DFT results

With PBEsol, we obtain for GdLaSi4 (space group I-4m2) a density of 5.658 g/cm³, a mean distance to the nearest neighbour of 2.589 Å, a lattice constant a of 4.154 Å, a lattice constant c of 13.89 Å and a mean distance from the La site to its 12 nearest neighbours of 3.152 Å.

With SevenNet-l3i5 (machine-learned potential), we obtain for K6TaNbO16 (space group C2) a bulk modulus of 31 GPa.

With HSE06@PBE, we obtain for Al4GaInP6 (space group C222, No. 21) (-0.75% axial strain in the [010] direction) a theoretical smallest direct gap of 2.321 eV.

With PET-OMat-S (machine-learned potential), we obtain for ZrMoN2 (space group P-6m2) a bulk modulus of 231 GPa.

With PBEsol, we obtain for ZrCd2 (space group I4/mmm) (-1.5% biaxial strain in the (001) plane) a lattice constant a of 3.071 Å, a lattice constant c of 12.87 Å, a density of 8.645 g/cm³, a mean distance to the nearest neighbour of 3.035 Å, a shortest distance from Zr to its first shell of neighbours of 3.070 Å and a longest distance from Zr to its first shell of neighbours of 3.071 Å.

Calculations on In3Na (space group Pm-3m, No. 221) with LDA (VWN) (remark: doubtful) yield a density of states within about 0.2 eV of the Fermi level of 0.498 states/eV per atom and a mean Fermi velocity of 10.14 10⁵ m/s.

With PET-MAD-S 1.6 (machine-learned potential), we obtain for Au2Na4SbAs (space group Amm2, No. 38) a volume of 24.3 Å³ per atom.

Calculations on Au2AgSb (space group Amm2) with r²SCAN yield a formation energy of 0.05 eV per atom.

Calculations on 24R-SiC (space group R3m, No. 160) (-1.5% biaxial strain in (0001), no Poisson relaxation) with Vashishta (force field) yield an energy relative to the unstrained cell of 8.307 meV/atom and a mean in-plane stress, positive in tension of -8.960 GPa.

With HSE06, we obtain for WSSe (space group P-6m2, No. 187) a theoretical smallest direct gap of 1.430 eV. Measurements on WSSe (alloy, P63/mmc) find an optical gap of 1.77 eV (1 layer, micro-photoluminescence peak).

Calculations on PbMg (space group P4/mmm, No. 123) ((001) in-plane biaxial strain of +1.2%) with PBE (remark: without LO-TO splitting) yield a highest zone-center phonon of 138 cm⁻¹.

With GFN1-xTB (tight binding), we obtain for GeSi7 (space group P-43m) (-2.25% biaxial strain in the (001) plane, other dimensions held) (remark: without LO-TO splitting) a highest zone-center phonon of 477 cm⁻¹.